compound  symmetry  functional  V/N [Å³/atom]  measured
Hf2(CN2)N2  P-3m1, #164  r2SCAN+rVV10  12  -
La2BC  Cmcm  DFT (r2SCAN)  22  -
Cs3InO3  P-1, #2  hybrid DFT (HSE06)  26  -
LuZnBe(PO4)F4  Pmma, #51  DFT (r2SCAN)  11  -
CuSn4S8  F-43m, #216  DFT (r2SCAN)  22  -
KIrTe3  P21/m  r2SCAN+rVV10  31  -
BaIn2SiSe6  I422  HSE06+D3  29  -
Zn9Se8Cl2  P42/nmc, #137  r2SCAN+rVV10  23  -
Nd4As3Se  I4/mmm, #139  r2SCAN+rVV10  27  -
Zr2AsTe2  R-3m, #166  rev-vdW-DF2  26  -
Y2CICl  P321, #150  r2SCAN+rVV10  25  -
Be2PoTe  Pna21, #33  DFT (r2SCAN)  24  -
Ni4O2(OH)3F  P2/m, #10  r2SCAN+U  8  -
Hg2ZnBr2Cl2  C2, #5  r2SCAN+rVV10  27  -
Y11ThTa3TcO28  P2, #3  DFT (r2SCAN)  13  -
Li5Mg2N3  R3m, #160  DFT (r2SCAN)  11  -
LaTaNi2Si2  P-3m1, #164  DFT (r2SCAN)  17  -
LaZnAsO  R-3m  r2SCAN+rVV10  19  -
CuGa2O3(OH)  P21/m, #11  r2SCAN+D4  10  -
Ga2Te2Se  Cc  r2SCAN+rVV10  29  -
FeVO4-II  -  r2SCAN+U  12  volume = 11.86 Å³/atom (diffraction)
NaMg7Hg23BS32  Cm, #8  HSEsol  24  -
TlGa3F12  R-3m, #166  DFT (r2SCAN)  18  -
Ti2Fe2CoAl  P3m1, #156  DFT (r2SCAN)  12  -